Computed values

| crystal | symmetry | system | experiment | theory | result |
|---|---|---|---|---|---|
| Pb3ZrTi2O9 | Pm | - | - | r2SCAN | length of lattice vector a 5.837 Å; b-axis length 3.981 Å; lattice parameter c 8.984 Å |
| BiSb3SeTe5 | Cm, monoclinic | substitutional P on the Se site, 1 in 4 | - | PBE+D3(BJ) | length of lattice vector a 7.318 Å; b-axis length 4.225 Å; lattice parameter c 19.94 Å; doped-site bond distance d_avg, averaged over the 6 nearest neighbours 2.885 Å; ΔV/V (per-atom volumes) -1.605 % |
| SnSi4C3Ge2 | R3m | - | - | PBE | length of lattice vector a 3.504 Å; lattice parameter c 44.36 Å; density 4.354 g/cm^3; average nearest-neighbour interatomic distance 2.075 Å; shortest interatomic distance 1.864 Å |
| Al3BN4 | P-42m | Be substituting for Al (site 2 of 2), under +2.4% of biaxial strain in the (001) plane, 1 in 12 | - | PBEsol | length of lattice vector a 4.296 Å; lattice parameter c 4.031 Å; doped-site bond distance d_avg, averaged over the 4 nearest neighbours 1.840 Å; ΔV/V (per-atom volumes) -1.548 % |
| AlGaPAs | Pmm2, orthorhombic | substitutional Se on the P site, 25% Se | - | r2SCAN | length of lattice vector a 4.010 Å; b-axis length 3.937 Å; lattice parameter c 5.576 Å; doped-site bond distance d_avg, averaged over the 4 nearest neighbours 2.540 Å; ΔV/V (per-atom volumes) 2.106 % |
| GaScYN3 | P3m1, trigonal | - | - | PBEsol | length of lattice vector a 3.233 Å; lattice parameter c 15.36 Å |
| GeSSe | P3m1 | - | GeSSe (β): density 3.6 g/cm³ (phase obtained by shock compression) | PBE+D3(BJ) | length of lattice vector a 3.509 Å; lattice parameter c 5.821 Å; density 4.913 g/cm^3; average nearest-neighbour interatomic distance 2.479 Å; average interlayer distance d 5.821 Å |
| montroydite (mercuric oxide) | - | substitutional F on the O site, 1 in 16 | - | PBE+D3(BJ) | length of lattice vector a 6.849 Å; b-axis length 5.430 Å; lattice parameter c 3.594 Å; doped-site bond distance d_avg, averaged over the 2 nearest neighbours 2.287 Å; ΔV/V (per-atom volumes) -1.329 % |
| B-Ta2O5 | C2/c | N substituting for O (site 1 of 3), 5% N | - | r2SCAN | length of lattice vector a 12.92 Å; b-axis length 4.875 Å; lattice parameter c 5.545 Å; doped-site bond distance d_avg, averaged over the 2 nearest neighbours 1.982 Å; ΔV/V (per-atom volumes) 0.782 % |
| Cu2In2S3Se | C2 | Hg substituting for In, 12.5% Hg | - | PBEsol | length of lattice vector a 12.49 Å; b-axis length 5.545 Å; lattice parameter c 5.532 Å; doped-site bond distance d_avg, averaged over the 4 nearest neighbours 2.559 Å; ΔV/V (per-atom volumes) -0.146 % |
| ZnMg4O5 | Immm, orthorhombic | substitutional Cd on the Zn site, 1 in 5 | - | PBEsol | length of lattice vector a 3.004 Å; b-axis length 4.242 Å; lattice parameter c 15.02 Å; doped-site bond distance d_avg, averaged over the 6 nearest neighbours 2.241 Å; ΔV/V (per-atom volumes) 1.657 % |
| Sn3Sc | P63/mmc, hexagonal | - | - | PBEsol | length of lattice vector a 6.260 Å; lattice parameter c 5.628 Å |
| Ga4AlAs5 | R3m | Si substituting for Ga (site 4 of 4), 1 in 16 | - | PBE | length of lattice vector a 4.085 Å; lattice parameter c 49.84 Å; doped-site bond distance d_avg, averaged over the 4 nearest neighbours 2.442 Å; ΔV/V (per-atom volumes) 0.435 % |
| GeSiN2O | P21, monoclinic | - | - | PBEsol | length of lattice vector a 5.372 Å; b-axis length 4.988 Å; lattice parameter c 5.388 Å; density 3.725 g/cm^3; average nearest-neighbour interatomic distance 1.699 Å; conventional-cell β 116.7 degrees |
| Si8CGe7 | Amm2, orthorhombic | substitutional Sb on the Ge site (site 2 of 4), 14.3% Sb | - | r2SCAN | length of lattice vector a 3.899 Å; b-axis length 15.29 Å; lattice parameter c 10.85 Å; doped-site bond distance d_avg, averaged over the 4 nearest neighbours 2.559 Å; ΔV/V (per-atom volumes) 2.927 % |
| MoTaS2Te2 | P-6m2, hexagonal | - | - | PBE+D3(BJ) | length of lattice vector a 3.280 Å; lattice parameter c 13.26 Å |
| Au2Ti | - | slab cut parallel to the (001) plane, about 13 Å thick | - | PBEsol | length of lattice vector a 3.413 Å; average nearest-neighbour interatomic distance 2.775 Å; vertical height h between the lowest and highest atoms 11.23 Å |
| TiHf7C4N4 | Pmm2, orthorhombic | substitutional W on the Hf site (site 5 of 5), 1 in 14 | - | PBE | length of lattice vector a 3.227 Å; b-axis length 9.033 Å; lattice parameter c 6.456 Å; doped-site bond distance d_avg, averaged over the 6 nearest neighbours 2.255 Å; ΔV/V (per-atom volumes) -1.063 % |
| ZnHgTe2 | R3m, rhombohedral | - | - | r2SCAN | length of lattice vector a 4.479 Å; lattice parameter c 22.04 Å; density 6.780 g/cm^3; average nearest-neighbour interatomic distance 2.700 Å; shortest interatomic distance 2.643 Å |
| zircon-type scandium phosphate | I41/amd, tetragonal | substitutional As on the P site, 1 in 6 | - | r2SCAN | length of lattice vector a 6.621 Å; lattice parameter c 5.860 Å; doped-site bond distance d_avg, averaged over the 4 nearest neighbours 1.679 Å; ΔV/V (per-atom volumes) 1.905 % |
| Zn5CdS3Te3 | P3m1, trigonal | substitutional As on the Te site (next to 1 Cd and 3 Zn), 1 in 9 | - | LDA | length of lattice vector a 3.987 Å; lattice parameter c 20.13 Å; doped-site bond distance d_avg, averaged over the 4 nearest neighbours 2.375 Å; ΔV/V (per-atom volumes) -2.113 % |
| Sn2Ge5Si | P3m1 | Ga substituting for Ge (site 4 of 5), 5% Ga | - | PBE | length of lattice vector a 4.198 Å; lattice parameter c 13.82 Å; doped-site bond distance d_avg, averaged over the 4 nearest neighbours 2.552 Å; ΔV/V (per-atom volumes) -0.216 % |
| PbAuYMg | I-4m2, tetragonal | under -1% of biaxial strain in the (001) plane | - | PBE | length of lattice vector a 5.061 Å; lattice parameter c 7.357 Å |
| Ga2InScN4 | Pm, monoclinic | substitutional S on the N site (site 4 of 4), 1 in 16 | - | PBEsol | length of lattice vector a 5.394 Å; b-axis length 3.389 Å; lattice parameter c 5.929 Å; doped-site bond distance d_avg, averaged over the 4 nearest neighbours 2.436 Å; ΔV/V (per-atom volumes) 4.201 % |
| NiAs-type aluminum phosphide | P63/mmc, hexagonal | substitutional Te on the P site, under -0.5% of biaxial strain in the (0001) plane, 1 in 36 | - | PBEsol | length of lattice vector a 3.552 Å; lattice parameter c 5.816 Å; doped-site bond distance d_avg, averaged over the 6 nearest neighbours 2.720 Å; ΔV/V (per-atom volumes) 0.754 % |
| half-Heusler PbAuY | - | - | a = 6.729 Å (quoted from the structure study of Marazza et al.) | PBEsol | length of lattice vector a 6.731 Å; density 10.74 g/cm^3; average nearest-neighbour interatomic distance 2.915 Å; shortest interatomic distance 2.915 Å |
| Cu3Ni2 | C2/m, monoclinic | - | - | PBEsol | length of lattice vector a 8.280 Å; b-axis length 2.489 Å; lattice parameter c 6.106 Å; density 9.339 g/cm^3; average nearest-neighbour interatomic distance 2.459 Å; conventional-cell β 119.5 degrees |
| NbScSi2 | Pmn21, orthorhombic | - | - | PBE | length of lattice vector a 3.687 Å; b-axis length 6.946 Å; lattice parameter c 5.171 Å; density 4.866 g/cm^3; average nearest-neighbour interatomic distance 2.541 Å; shortest interatomic distance 2.427 Å |
| Al3Ir2Mn3 | P-6m2, hexagonal | substitutional Zn on the Al site (9-fold site), 16.7% Zn | - | PBE | length of lattice vector a 4.259 Å; lattice parameter c 7.823 Å; doped-site bond distance d_avg, averaged over the 9 nearest neighbours 2.667 Å; ΔV/V (per-atom volumes) 0.680 % |
| WGeSi | I4mm, tetragonal | substitutional In on the Ge site, 1 in 9 | - | PBEsol | length of lattice vector a 3.266 Å; lattice parameter c 8.089 Å; doped-site bond distance d_avg, averaged over the 10 nearest neighbours 2.732 Å; ΔV/V (per-atom volumes) 1.713 % |
| zinc-blende gallium antimonide | - | substitutional Si on the Sb site, 1 in 16 | - | PBEsol | length of lattice vector a 6.076 Å; doped-site bond distance d_avg, averaged over the 4 nearest neighbours 2.427 Å; ΔV/V (per-atom volumes) -1.716 % |
| Hf5C2N3 | C2/m, monoclinic | substitutional S on the N site (site 2 of 2), 1 in 9 | - | PBEsol | length of lattice vector a 5.628 Å; b-axis length 3.247 Å; lattice parameter c 13.37 Å; doped-site bond distance d_avg, averaged over the 6 nearest neighbours 2.476 Å; ΔV/V (per-atom volumes) 3.043 % |